Relaxed structures from a DFT study of W on Zr's site in ZrO2 (P21/c)

They can include metastable forms and reference structures, such as a clean host or a free molecule. Learned potentials proposed many of the starting structures, and made any amorphous part.

A periodic cell (O48WZr23, charge -3, atomic moments summing to 1 μB), relaxed in r2SCAN with forces of up to 0.41 eV/Å left:
72
Lattice="6.0144 -5.2253 -5.2696 6.0144 5.2253 -5.2696 3.4302 0 10.5104" pbc="T T T"
O 8.413 0.761 -7.007
Zr 10.28 -0.216 -6.778
Zr 7.314 2.395 -6.351
Zr 7.346 -2.887 -6.31
O 9.093 -1.819 -6.073
O 10.858 1.257 -5.306
O 6.184 3.839 -5.282
O 6.293 -1.293 -5.16
O 11.432 -1.272 -5.147
O 8.04 1.794 -4.405
O 8.073 -3.426 -4.344
Zr 9.804 -2.416 -4.157
Zr 9.773 2.894 -4.154
Zr 6.9 0.211 -3.734
Zr 12.039 0.232 -3.735
O 8.673 -0.81 -3.48
W 6.806 -4.644 -3.242
O 4.868 -3.811 -2.676
O 5.333 1.394 -2.741
O 10.467 1.358 -2.718
O 10.951 -1.359 -2.511
O 5.832 -1.277 -2.541
O 5.88 3.941 -2.543
O 2.517 0.841 -1.801
O 12.816 0.843 -1.814
O 7.636 0.855 -1.798
O 7.918 -4.316 -1.577
Zr 4.258 -0.246 -1.53
Zr 9.37 -0.241 -1.521
Zr 14.59 -0.246 -1.537
Zr 6.436 -2.951 -1.215
Zr 6.476 2.42 -1.123
O 3.052 -1.774 -0.842
O 8.216 -1.749 -0.829
O 8.252 3.43 -0.845
O 10.033 1.242 -0.113
O 4.917 1.274 -0.129
O 10.542 -1.283 0.122
O 5.346 -1.247 0.094
O 7.233 1.742 0.806
O 12.345 1.714 0.793
O 7.214 -3.501 0.853
Zr 8.944 -2.432 1.07
Zr 8.969 2.829 1.081
Zr 6.059 0.203 1.492
Zr 11.204 0.197 1.548
O 7.805 -0.868 1.777
O 12.914 -0.91 1.821
O 2.642 -0.776 1.813
O 7.777 4.328 1.803
O 9.629 -3.92 2.51
O 4.526 1.331 2.507
O 9.596 1.338 2.504
O 5.044 -1.375 2.711
O 10.09 -1.408 2.74
O 10.137 3.861 2.682
O 6.819 0.853 3.439
Zr 3.453 -0.267 3.704
Zr 8.548 -0.259 3.723
Zr 5.624 -2.873 4.159
Zr 5.631 2.378 4.165
O 7.367 -1.773 4.414
O 7.285 3.518 4.439
O 9.183 -4.003 5.146
O 9.171 1.201 5.144
O 4.103 1.249 5.174
O 4.561 -1.29 5.36
O 6.417 1.726 6.067
Zr 8.152 2.887 6.336
Zr 8.164 -2.447 6.35
Zr 5.229 0.212 6.783
O 6.941 -0.878 7.053

A periodic cell (O48WZr23, charge -3, net moment 1 μB), relaxed in HSE06 with forces of up to 0.21 eV/Å left:
72
Lattice="6.0144 -5.2253 -5.2696 6.0144 5.2253 -5.2696 3.4302 0 10.5104" pbc="T T T"
O 8.534 0.834 -7.059
Zr 10.309 -0.217 -6.778
Zr 7.356 -2.895 -6.385
Zr 7.356 2.437 -6.363
O 9.081 -1.77 -6.084
O 10.879 1.269 -5.334
O 6.205 3.898 -5.277
O 6.287 -1.265 -5.168
O 11.375 -1.308 -5.145
O 8.074 -3.545 -4.506
O 8.087 1.791 -4.424
Zr 9.774 -2.432 -4.168
Zr 9.861 2.859 -4.168
Zr 6.931 0.217 -3.75
Zr 12.113 0.242 -3.805
O 8.669 -0.852 -3.48
W 7.158 -4.783 -3.176
O 5.389 1.386 -2.775
O 5.261 -3.87 -2.695
O 10.491 1.347 -2.748
O 5.852 -1.32 -2.57
O 10.973 -1.344 -2.527
O 5.894 3.912 -2.522
O 12.802 0.844 -1.851
O 2.563 0.855 -1.868
O 7.662 0.802 -1.805
Zr 4.288 -0.242 -1.565
Zr 9.442 -0.22 -1.551
Zr 14.578 -0.205 -1.561
O 7.248 -4.769 -1.078
Zr 6.548 -2.876 -1.107
Zr 6.531 2.4 -1.115
O 3.106 -1.769 -0.864
O 8.353 3.326 -0.92
O 8.303 -1.805 -0.848
O 4.945 1.252 -0.151
O 10.106 1.245 -0.131
O 5.408 -1.251 0.073
O 10.582 -1.256 0.11
O 12.433 1.721 0.784
O 7.253 1.77 0.795
O 7.193 -3.317 0.979
Zr 9.022 2.84 1.047
Zr 9 -2.395 1.089
Zr 6.075 0.212 1.503
Zr 11.26 0.227 1.521
O 2.719 -0.801 1.7
O 7.823 4.372 1.744
O 12.963 -0.897 1.823
O 7.864 -0.791 1.757
O 9.695 -3.904 2.438
O 4.562 1.352 2.475
O 9.684 1.362 2.481
O 10.119 -1.368 2.726
O 5.031 -1.349 2.711
O 10.136 3.89 2.705
O 6.861 0.894 3.409
Zr 3.209 -0.108 3.597
Zr 8.566 -0.222 3.703
Zr 5.63 -2.808 4.127
Zr 5.646 2.383 4.143
O 7.367 -1.717 4.401
O 7.32 3.527 4.424
O 9.108 -3.853 4.963
O 9.23 1.245 5.109
O 4.079 1.288 5.112
O 4.616 -1.327 5.428
O 6.434 1.726 6.02
Zr 8.191 -2.445 6.32
Zr 8.183 2.899 6.307
Zr 5.252 0.197 6.726
O 6.978 -0.89 7.03

A periodic cell (O48WZr23, charge -4), relaxed in HSE06 with forces of up to 0.21 eV/Å left:
72
Lattice="6.0144 -5.2253 -5.2696 6.0144 5.2253 -5.2696 3.4302 0 10.5104" pbc="T T T"
O 8.482 0.83 -7.048
Zr 10.388 -0.199 -6.79
Zr 7.365 -2.909 -6.364
Zr 7.332 2.397 -6.356
O 9.072 -1.788 -6.025
O 10.878 1.26 -5.285
O 6.261 -1.253 -5.157
O 6.167 3.934 -5.228
O 11.389 -1.336 -5.091
O 7.99 -3.563 -4.512
O 8.065 1.763 -4.446
Zr 9.672 -2.476 -4.118
Zr 9.805 2.872 -4.146
Zr 12.037 0.214 -3.774
Zr 6.897 0.233 -3.733
O 8.604 -0.876 -3.417
W 6.948 -4.866 -3.081
O 5.329 1.34 -2.758
O 5.016 -3.816 -2.664
O 10.474 1.357 -2.739
O 5.846 -1.309 -2.541
O 10.909 -1.348 -2.474
O 5.922 3.813 -2.529
O 8.259 -3.608 -2.079
O 2.548 0.847 -1.871
O 7.678 0.929 -1.867
O 12.814 0.933 -1.917
Zr 4.257 -0.278 -1.545
Zr 9.379 -0.22 -1.503
Zr 14.557 -0.207 -1.546
Zr 6.534 -2.943 -1.223
Zr 6.458 2.364 -1.072
O 3.04 -1.757 -0.818
O 8.187 3.464 -0.752
O 8.147 -1.523 -0.645
O 4.909 1.226 -0.146
O 10.069 1.254 -0.121
O 5.342 -1.281 0.12
O 10.559 -1.284 0.149
O 7.349 -3.649 0.673
O 7.287 1.626 0.769
O 12.397 1.676 0.759
Zr 8.978 -2.408 1.065
Zr 8.962 2.833 1.093
Zr 6.063 0.165 1.513
Zr 11.246 0.21 1.56
O 2.627 -0.831 1.785
O 7.728 -1.016 1.922
O 12.955 -0.919 1.86
O 7.726 4.268 1.857
O 9.68 -3.943 2.422
O 4.634 1.33 2.445
O 9.635 1.316 2.49
O 10.092 -1.386 2.735
O 10.1 3.861 2.726
O 4.947 -1.341 2.755
O 6.896 0.916 3.402
Zr 3.192 -0.141 3.646
Zr 8.544 -0.269 3.735
Zr 5.644 2.361 4.134
Zr 5.595 -2.818 4.158
O 7.278 -1.665 4.503
O 7.269 3.568 4.477
O 9.04 -3.817 4.909
O 4.127 1.283 5.125
O 9.198 1.257 5.127
O 4.521 -1.314 5.42
O 6.448 1.686 6.018
Zr 8.181 -2.463 6.327
Zr 8.153 2.881 6.321
Zr 5.239 0.193 6.735
O 6.928 -0.944 7.085

A periodic cell (O48WZr23, charge -3, net moment 1 μB), relaxed in DD-RSH-CAM:
72
Lattice="6.0144 -5.2253 -5.2696 6.0144 5.2253 -5.2696 3.4302 0 10.5104" pbc="T T T"
O 8.552 0.859 -7.087
Zr 10.309 -0.216 -6.779
Zr 7.362 -2.894 -6.39
Zr 7.358 2.431 -6.366
O 9.068 -1.744 -6.063
O 10.898 1.271 -5.343
O 6.187 3.884 -5.275
O 6.27 -1.268 -5.152
O 11.366 -1.303 -5.133
O 8.095 -3.559 -4.536
O 8.103 1.764 -4.454
Zr 9.768 -2.427 -4.169
Zr 9.86 2.853 -4.17
Zr 6.934 0.22 -3.752
Zr 12.116 0.245 -3.799
O 8.655 -0.87 -3.456
W 7.171 -4.775 -3.184
O 10.507 1.341 -2.759
O 5.404 1.384 -2.789
O 5.273 -3.863 -2.701
O 5.837 -1.312 -2.557
O 10.954 -1.345 -2.509
O 5.875 3.913 -2.507
O 2.577 0.878 -1.892
O 12.815 0.866 -1.869
O 7.678 0.832 -1.834
Zr 4.28 -0.246 -1.564
Zr 14.573 -0.209 -1.559
Zr 9.436 -0.221 -1.549
O 7.261 -4.756 -1.103
Zr 6.552 -2.875 -1.106
Zr 6.534 2.398 -1.117
O 8.339 3.349 -0.894
O 8.285 -1.778 -0.823
O 3.092 -1.749 -0.841
O 4.96 1.252 -0.166
O 10.121 1.248 -0.146
O 5.391 -1.253 0.086
O 10.564 -1.257 0.125
O 7.268 1.74 0.77
O 12.446 1.7 0.761
O 7.206 -3.341 0.957
Zr 9.015 2.842 1.047
Zr 8.995 -2.392 1.093
Zr 6.081 0.214 1.502
Zr 11.266 0.231 1.519
O 2.718 -0.829 1.722
O 12.951 -0.915 1.844
O 7.844 -0.821 1.788
O 7.807 4.348 1.77
O 9.711 -3.906 2.423
O 4.578 1.349 2.461
O 9.698 1.358 2.466
O 5.021 -1.351 2.722
O 10.103 -1.365 2.739
O 10.119 3.891 2.717
O 6.875 0.917 3.386
Zr 3.212 -0.111 3.595
Zr 8.559 -0.227 3.706
Zr 5.634 -2.809 4.128
Zr 5.652 2.381 4.142
O 7.352 -1.695 4.429
O 7.298 3.555 4.453
O 9.119 -3.843 4.944
O 9.245 1.242 5.094
O 4.093 1.292 5.096
O 4.606 -1.333 5.445
O 6.447 1.702 5.996
Zr 8.184 -2.443 6.323
Zr 8.176 2.9 6.309
Zr 5.255 0.197 6.724
O 6.96 -0.915 7.058

A periodic cell (O48WZr23, charge -4), relaxed in DD-RSH-CAM:
72
Lattice="6.0144 -5.2253 -5.2696 6.0144 5.2253 -5.2696 3.4302 0 10.5104" pbc="T T T"
O 8.493 0.846 -7.068
Zr 10.38 -0.193 -6.788
Zr 7.372 -2.909 -6.357
Zr 7.334 2.397 -6.357
O 9.063 -1.766 -6.007
O 10.893 1.267 -5.293
O 6.143 3.913 -5.235
O 6.242 -1.256 -5.143
O 11.382 -1.324 -5.088
O 8.013 -3.559 -4.518
O 8.076 1.743 -4.465
Zr 9.674 -2.462 -4.122
Zr 9.799 2.872 -4.146
Zr 12.046 0.222 -3.777
Zr 6.898 0.232 -3.734
O 8.592 -0.893 -3.397
W 6.953 -4.855 -3.065
O 5.348 1.341 -2.777
O 5.02 -3.826 -2.672
O 10.488 1.357 -2.749
O 5.829 -1.31 -2.529
O 10.891 -1.346 -2.463
O 5.894 3.823 -2.52
O 8.274 -3.621 -2.069
O 2.562 0.87 -1.888
O 7.687 0.942 -1.881
O 12.825 0.948 -1.935
Zr 4.25 -0.281 -1.541
Zr 9.372 -0.223 -1.501
Zr 14.551 -0.212 -1.547
Zr 6.543 -2.948 -1.232
Zr 6.468 2.367 -1.079
O 3.026 -1.737 -0.797
O 8.186 3.474 -0.734
O 8.147 -1.526 -0.642
O 4.933 1.234 -0.166
O 10.082 1.255 -0.137
O 5.316 -1.266 0.138
O 10.541 -1.284 0.167
O 7.357 -3.66 0.663
O 12.409 1.655 0.737
O 7.292 1.618 0.753
Zr 8.972 -2.408 1.068
Zr 8.96 2.831 1.096
Zr 6.065 0.173 1.511
Zr 11.251 0.209 1.558
O 2.627 -0.841 1.809
O 7.722 -1.022 1.928
O 12.939 -0.938 1.876
O 7.721 4.258 1.872
O 9.698 -3.945 2.412
O 4.643 1.335 2.43
O 9.651 1.317 2.477
O 10.084 3.863 2.733
O 10.075 -1.387 2.754
O 4.939 -1.344 2.768
O 6.903 0.928 3.384
Zr 8.536 -0.273 3.738
Zr 3.191 -0.149 3.652
Zr 5.644 2.36 4.128
Zr 5.6 -2.819 4.155
O 7.271 -1.655 4.518
O 7.243 3.588 4.494
O 9.055 -3.818 4.9
O 9.215 1.249 5.112
O 4.144 1.277 5.115
O 4.512 -1.318 5.434
O 6.462 1.667 5.995
Zr 8.175 -2.467 6.326
Zr 8.139 2.88 6.319
Zr 5.244 0.193 6.734
O 6.916 -0.962 7.105
